First-principles data

When Nb₂SnC MAX phase (P6₃/mmc) is calculated with r2SCAN+D3, the volume is 15.7 Å3/atom. We ran rVV10 on tetragonal Cr₅Si₃ and found that its volume is 11.9 Å3/atom. Measurements on it find a volume of 12.18 Å³/atom (diffraction).